| Compound | Symmetry | Case | Functional | Remark | Result | measured |
|---|---|---|---|---|---|---|
| TiNaS2 | P-3m1, #164 | - | PBEsol | - | elastic Debye temperature 462.2 K | - |
| Cu2CdGeSe3Te | Cm | - | TPSSh | - | calculated smallest direct gap 0.494 eV | - |
| rock-salt NaCl | Fm-3m, #225 | - | GW (G₀W₀@PBE) | - | calculated band gap 8.04 eV | band gap 8.5 eV (rock-salt, approximate) |
| SnBe2GeSb4 | I-4, #82 | - | r²SCAN | doubtful: the gap is so narrow that the bands may be inverted | mean electron effective mass 0.26 electron masses | - |
| MoW2Te6 | P-6m2, #187 | - | r²SCAN+rVV10 | - | formation energy -0.14 eV per atom | - |
| NiCo2NbSi5 | P3m1, #156 | +0.5% uniaxial strain along [1-100] | PBEsol | - | volume 13.4 Å³ per atom | - |
| Cs2TiF2I4 | C2/m | - | LDA | - | formation energy -2.14 eV per atom | - |
| RhMo | P4/mmm, #123 | -1.6% biaxial strain in the (001) plane | OFR2 | - | density of states within about 0.2 eV of the Fermi level 0.536 states/eV per atom; mean Fermi velocity 7.276 10⁵ m/s; energy relative to the unstrained cell 12.54 meV/atom; mean in-plane stress, positive in tension -8.386 GPa | - |
| Fe3Ta2Ti | P4/mmm, #123 | - | PBEsol | - | volume 13.4 Å³ per atom | - |
| Zr6VSb2 | P-62m | - | PBEsol+DMFT | - | largest lasting moment of a d shell in the paramagnet 0.266 μB; largest instantaneous moment of a d shell 1.928 μB; mass enhancement of the quasiparticles 1.060 | - |
| ZnTa2O6 | C2 | - | PET-MAD-S 1.6 (machine-learned potential) | - | volume 12.4 Å³ per atom | ZnTa2O6 (Pbcn): volume 11.32 Å³/atom (diffraction) |
| VSrO2H | P4/mmm, #123 | - | PBEsol+U | - | largest spin moment on one atom 1.819 μB | ordered moment 1.56 μB (for V) |
| TiMg2O4 | Imma, #74 | at 4 GPa | HSE12 | - | calculated band gap 5.71 eV | - |
| tetragonal GaAgS2 | - | - | PBEsol | - | volume 20.9 Å³ per atom | volume 21.30 Å³/atom (diffraction) |
| MgBeSi2P4 | I-4 | - | r²SCAN | - | hole mass (harmonic mean over directions) 0.405 m_e; shear modulus (Hill average) 52.13 GPa; Young's modulus (Hill average) 130.8 GPa; elastic constant C11 138.2 GPa; elastic constant C12 59.95 GPa | - |
| CrLiCs2H6 | P-3m1, #164 | - | PBEsol+SOC | - | largest spin moment on one atom 2.856 μB; largest orbital moment on one atom, in size 0.023 μB | - |